Calculated properties

When TaN (No. 109) is calculated with optB88-vdW (remark: doubtful: it includes the strain energy of another functional's geometry), the E_f is -1.31 eV atom⁻¹. Measurements on TaN (phase not stated) find a formation enthalpy of -252.3 kJ/mol (298 K). When Hf2P3I3 (No. 6) (+2% biaxial strain in the (001) plane) is calculated with PBE+D3(BJ), the computed band gap is 0.16 eV. We ran PBEsol+D3(BJ) on Cu2Se (No. 166) and found that its cell volume per atom is 18.3 Å³ per atom. In experiments on Cu2Se (F-43m), the volume is 16.60 Å³/atom (diffraction). We ran PET-MAD-S 1.6 (machine-learned potential) on Ga2BP3 (No. 44) and found that its polycrystalline shear modulus in the Voigt-Reuss-Hill approximation is 71.73 GPa, its isotropic Young's modulus in the Voigt–Reuss–Hill (VRH) scheme is 173.6 GPa, its ν (Hill average) is 0.210, its Vickers hardness (empirical model) is 10.83 GPa, its longitudinal wave velocity of the polycrystalline aggregate is 7.020 km s⁻¹ and its isotropic aggregate V_S is 4.254 km s⁻¹.